DFT results

## (010)-oriented NiPtGe2 surface (P2_1/m, no. 11), 3.6 Å thin film
PBEsol results
surface formation energy: 1.19 J/m²

## Ba2ZrSnO6 (Fm-3m), N substituting for O, 1 in 24
HSE06 results
theoretical widest gap in the density of states around EF: 3.768 eV
theoretical energy separation between the highest filled and lowest empty states: 0.000 eV
net spin magnetic moment per cell: 1 μ_B
largest atomic spin magnetic moment: 0.680 μ_B
expt.: undoped BaZr0.5Sn0.5O3 (alloy, Pm-3m): band gap 4.2 eV (UV-vis diffuse reflectance at room temperature)

## Fe2CoAl (P4/mmm)
EAM (force field) results
remark: doubtful: it relaxed to a cell whose proportions differ from the given one's by over 8%
Voigt–Reuss–Hill shear modulus: 55.17 GPa
modulus of elasticity (Hill average): 145.0 GPa
stiffness matrix element C11: 194.7 GPa
stiffness matrix element C12: 124.3 GPa
stiffness matrix element C13: 113.4 GPa
stiffness matrix element C33: 127.5 GPa

## Zn2HgCd2S5 (R3m, no. 160), neutral vacant sulfur site (Va_S) (next to 3 Cd and 1 Zn), 30-atom simulation cell
r²SCAN results
mean radial displacement of the defect's first coordination shell (positive outward): -0.320 Å
displacement d_max of the most displaced host atom: 0.513 Å

## Al4NiCuCo2Ru4 (C2/m, no. 12)
PBE results
mass density: 8.152 g cm⁻³
average distance from each atom to its closest neighbor: 2.512 Å
lattice parameter along the a axis: 8.204 Å
lattice parameter b: 6.015 Å
unit-cell parameter c: 6.541 Å
conventional unit-cell parameter β: 108.3 deg

## (0001)-oriented In surface (R-3m, no. 166), 22.7 Å thin film
PBE results
E_vac − EF: 3.83 eV
expt.: In (phase not stated): work function 4.12 eV (polycrystal or average over low-index faces)

## SnTiS2Se2 (P2/m, no. 10), 2D form, 2-layer stack
PBE+D3(BJ) results
E_vac − EF: 5.83 eV

## TiSiO4 (I41md)
MACE-MPA-0 (machine-learned potential) results
cell volume per atom: 9.3 Å³ per atom

## Nb
PBEsol results
N(E) within ~0.4 eV of EF: 1.339 states/eV per atom

## ZnCdO2 (P3m1, no. 156), neutral vacant zinc site (Va_Zn) (site 3 of 3), 36-site supercell, all Δμ = 0 relative to the elemental phases
PBE results
defect formation enthalpy ΔHf: 5.02 eV

## tetragonal TiPbO3, neutral titanium-on-lead antisite defect (Ti_Pb), 30-atom simulation cell
PBEsol results
remark: doubtful: the moment doesn't fit the electron count, so bands are partly filled on this k-mesh
net spin magnetic moment per cell: 1.18 μ_B
largest atomic spin magnetic moment: 0.744 μ_B

## heazlewoodite (Ni3S2), (10-11)-oriented surface, 8.1 Å thin film
r²SCAN results
E_vac − EF: 4.69 eV

## SnGeSe2 (Pmc2_1, no. 26), 2D form, 1-layer slab
HSEsol results
theoretical Eg^dir: 1.684 eV

## AuCa3N (Pm-3m, no. 221), carbon substitutional on nitrogen (C_N), doped with 25% carbon
PBEsol results
lattice parameter along the a axis: 4.804 Å
average bond length at the dopant site (6 nearest neighbors): 2.440 Å
change in average atomic volume: 2.465 %

## NiCo2Fe (I-4m2, no. 119), neutral vacant iron site (Va_Fe), 32-atom simulation cell
PBEsol results
remark: doubtful
mean radial displacement of the defect's first coordination shell (positive outward): -0.036 Å
displacement d_max of the most displaced host atom: 0.060 Å

## ScGeSbTe4 (R3m, no. 160), tin substitutional on antimony (Sn_Sb), 1 of 4 replaced
rVV10 results
N(E) within ~0.4 eV of EF: 0.134 states/eV per atom